Computed values

| compound | symmetry | system | measured | method | remark | result |
|---|---|---|---|---|---|---|
| Cr₄Mo₃ (110) surface | I4/mmm, No. 139 | thickness t = 6.3 Å | - | LDA | doubtful: it includes the strain energy of another functional's geometry | surface energy γ 3.43 J/m^2 |
| Pb₃SnPt₁₂ | Im-3m, No. 229 | - | - | PET-OMAD-S (machine-learned potential) | - | volume 16.7 Å^3/atom |
| ZnZr₂ScN | P4/mmm, No. 123 | neutral missing zirconium atom, calculated in a cell of 30 atoms | - | LDA | - | average DOS within approximately ±0.4 eV of the Fermi level 0.613 states/eV per atom |
| Nb₂TiSi₆ (001) surface | C222, No. 21 | thickness t = 19.7 Å | - | MGGAC | - | average DOS within approximately ±0.2 eV of the Fermi level 0.470 states/eV per atom |
| RhNaS₂ (11-20) surface | P-3m1, No. 164 | thickness t = 9.0 Å | - | HSE | - | calculated direct band gap 1.274 eV |
| Zr2VAl3 | R-3m | Ge substituting for Al, 1 in 12 | - | LDA | doubtful: it includes the strain energy of another functional's geometry | energy of substitution -0.45 eV |
| AlFe₂Ge | P4/mmm, No. 123 | - | - | r²SCAN | - | average DOS within approximately ±0.4 eV of the Fermi level 0.759 states/eV per atom; spin polarization near EF -27.76 %; maximum atom-resolved spin moment 0.162 μB |
| Cu₆BaAs₂ | P4/mmm, No. 123 | germanium-for-arsenic substitution, 1 out of 8 | - | HSE | - | energy of substitution 1.10 eV |
| ordered In₀.₆Ga₀.₄As (100) surface | C2, No. 5 | thickness t = 9.4 Å | - | GGA-PBEsol | doubtful: the cells may differ in a second way, such as a distortion that only some of them made, so their differences needn't come from the stated change | conduction band minimum below the vacuum level 4.22 eV |
| HgCd₂S₃ | P6₃mc, No. 186 | neutral sulfur-on-mercury antisite defect, 36-atom supercell, elemental reference states | - | r²SCAN | - | ΔEf 2.05 eV |
| hexagonal Sb₂Te | - | beryllium-for-antimony substitution (site 1 of 3), 1 out of 24 | - | r2SCAN+D3(BJ) | - | energy of substitution 1.13 eV |
| Au₆Si | P4/mmm, No. 123 | copper-for-gold substitution (site 2 of 3), 1 out of 24 | - | PET-OMAD-S (machine-learned potential) | - | energy of substitution 0.04 eV |
| MnCu4In | P63mc | neutral In-on-Cu antisite (site 2 of 2), 36-atom cell, from the pure elements | - | HSE | doubtful: it includes the strain energy of another functional's geometry | ΔEf 0.75 eV |
| Mg2Ga | P63/mmc | (0001) surface, 21.6 Å film | - | WC | doubtful: it includes the strain energy of another functional's geometry | surface energy γ 0.64 J/m^2 |
| NbLaNaKO₅ (100) surface | P4/nmm, No. 129 | thickness t = 8.6 Å | - | MS0 | - | ionization potential (IP) 4.23 eV |
| In₅Zr₄Sc | P4/mmm, No. 123 | - | - | r²SCAN | - | lattice parameter along the a axis 3.150 Å; lattice parameter c 22.13 Å; density ρ 7.442 g/cm³; mean nearest-neighbor separation 3.134 Å; minimum atomic pair distance r_min 3.128 Å |
| BaPt₂GeBi (010) surface | P2₁/m, No. 11 | thickness t = 7.0 Å | - | r²SCAN | - | WF 3.50 eV |
| Ir3NiSi2 | P-4m2 | neutral Ni vacancy, 24-atom cell | - | HSE | - | average DOS within approximately ±0.4 eV of the Fermi level 0.465 states/eV per atom |
| RuRh2Co2 | P3m1 | - | - | MACE-MPA-0 (machine-learned potential) | - | elastic modulus C44 93.21 GPa; Poisson's ratio from the Hill-averaged bulk and shear moduli 0.289 |
| Ga₂CuPt₄La (11-20) surface | R-3m, No. 166 | thickness t = 8.5 Å | - | r²SCAN | - | WF 4.45 eV |
| ordered In₀.₇₅Ga₀.₂₅P | Pmm2, No. 25 | - | In0.75Ga0.25P (P63mc): band gap = 1.6 eV (nanostructure, 10 K, photoluminescence assigned to band-to-band emission) | HSE | - | calculated largest energy gap near the Fermi level 1.561 eV; calculated energy gap between occupied and unoccupied states 1.561 eV |
| CoNb₂ | - | (101) film, roughly 10 angstroms thick | - | LDA | - | WF 4.37 eV |
| FeYC | P4₂/mmc, No. 131 | lanthanum-for-yttrium substitution, 1 out of 8 | - | r2SCAN+rVV10 | - | average DOS within approximately ±0.4 eV of the Fermi level 0.645 states/eV per atom; spin polarization near EF -44.87 %; total magnetic moment per cell 13.18 μB; maximum atom-resolved spin moment 1.933 μB |
| HfSe₃ (hafnium triselenide) | P2₁/m, No. 11 | zirconium-for-hafnium substitution, 1 out of 8 | - | r2SCAN+D3(BJ) | - | average DOS within approximately ±0.4 eV of the Fermi level 0.079 states/eV per atom |